Within r2SCAN+rVV10, rutile-type MnF2 (remark: with HSE06's ε∞) is found to have a highest phonon at Γ with LO-TO splitting of 516 cm⁻¹.

Within revPBE, Cs2Hg3S4 (space group Ibam) is found to have a lattice constant a of 6.561 Å, a lattice constant b of 12.432 Å and a lattice constant c of 14.986 Å. When it is measured, a = 6.278, b = 11.601, c = 14.431 Å (293 K, diffraction, on the paper's own axes).

cotunnite-type SnCl2 (space group Pnma) was studied in r²SCAN, where its cohesive energy equals 3.07 eV per atom. In the lab, it shows a cohesive energy of 3.13 eV per atom (heats of formation).

D03 Mn3Si was studied in revTPSS, where its magnetic moment equals 0.25 μB per atom.